Compound & Space group & Theory & Result & observed \\
\hline
Mo5B6 & Cmmm, orthorhombic & DFT-r2SCAN & equilibrium crystal shape (ECS) elongation 1.07; flatness of the minimum-surface-energy crystal shape 1.09; Wulff-averaged surface energy 2.36 J/m^2; formation energy at a particle size of 5 nm -0.270 eV/atom; sphericity Ψ of the equilibrium particle shape 0.90 & - \\
Sr2ZnN2 & I4/mmm, tetragonal & DFT-HSE06 & volume 19 Å3/atom & volume = 19.24 Å³/atom (diffraction) \\